{"compound": "ordered Zr₀.₅Ti₀.₅N", "space_group": "C2, No. 5", "method": "PBEsol", "ρ [g cm⁻³]": 6.533, "mean nearest-neighbor separation [Å]": 2.142, "cell parameter a [Å]": 5.388, "unit-cell parameter b [Å]": 9.326, "unit-cell parameter c [Å]": 5.384, "β (conventional cell) [deg]": 109.6}
{"compound": "LaAgOSe", "space_group": "P3m1, No. 156", "system": "keeping the LaAgOTe lattice", "method": "HSE06", "theoretical smallest valence-to-conduction band gap at the same k-point [eV]": 0.577}
{"compound": "Hf2TiO6", "space_group": "I4/mmm", "method": "GLLB-SC", "theoretical smallest valence-to-conduction band gap at the same k-point [eV]": 3.284}
{"compound": "GeSi2O6", "space_group": "C2", "system": "-0.5% biaxial strain in the (001) plane", "method": "rigid-ion Morse (force field)", "volume per atom [Å³ per atom]": 13.6}
{"compound": "PbSiC₂", "space_group": "P6₃mc, No. 186", "method": "GW (G0W0 from PBE)", "theoretical smallest valence-to-conduction band gap at the same k-point [eV]": 1.278}
{"compound": "LuTaO₄", "space_group": "Pmn2₁, No. 31", "system": "keeping the ScTaO₄ lattice", "method": "PBE", "remark": "doubtful", "hole effective mass (harmonic mean over directions) [mₑ]": 4.750}
{"compound": "ordered W₀.₂₅Mo₀.₇₅N", "space_group": "P6̄m2, No. 187", "system": "[0001] axis strained uniaxially by -1.5%", "method": "PBEsol", "average strain perpendicular to the loading direction [%]": 0.381}
{"compound": "Ni₆BSi₂", "space_group": "P6̄2m, No. 189", "system": "[0001] axis strained uniaxially by -0.8%", "method": "PBE", "near-Fermi-level density of states (DOS, window half-width ≈ 0.2 eV) [states/eV per atom]": 0.447}
{"compound": "TiTaGe₂Si₂", "space_group": "F222, No. 22", "method": "PET-OMat-S (machine-learned potential)", "volume per atom [Å³ per atom]": 15.4}
{"compound": "SrCaTi₂O₆", "space_group": "I4̄2m, No. 121", "system": "-3.6% biaxial strain parallel to (001), zero out-of-plane strain", "method": "MACE-MPA-0 (machine-learned potential)", "elastic strain energy [meV atom⁻¹]": 39.54, "mean in-plane stress σ_∥ (positive = tensile) [GPa]": -16.11}
{"compound": "Cr₂S₃", "space_group": "R3̄, No. 148", "system": "[0001] axis strained uniaxially by +0.8%", "method": "LDA", "volume per atom [Å³ per atom]": 14.9}
{"compound": "ScGaN2", "space_group": "R-3m", "method": "PBEsol", "ε_s": 45.4}
{"compound": "B1 InN", "system": "keeping the HfN lattice", "experiment": "unstrained InN (Fm-3m): bulk modulus = 170 GPa", "method": "PBEsol", "remark": "doubtful", "bulk elastic modulus [GPa]": 270}
{"compound": "GeSi₂N₄", "space_group": "Pm, No. 6", "system": "+2.4% biaxial strain parallel to (001), zero out-of-plane strain", "method": "PBEsol", "hole effective mass (harmonic mean over directions) [mₑ]": 1.116, "elastic strain energy [meV atom⁻¹]": 19.64, "mean in-plane stress σ_∥ (positive = tensile) [GPa]": 11.52}
{"compound": "TeMoS₆", "space_group": "P4/mmm, No. 123", "system": "pressure: 5 GPa", "method": "PET-MAD-S 1.6 (machine-learned potential)", "volume per atom [Å³ per atom]": 26.9}
{"compound": "ScCo₄Al₈", "space_group": "I4/mmm, No. 139", "system": "-0.8% biaxial strain parallel to (110)", "method": "PET-OMat-S (machine-learned potential)", "volume per atom [Å³ per atom]": 13.8}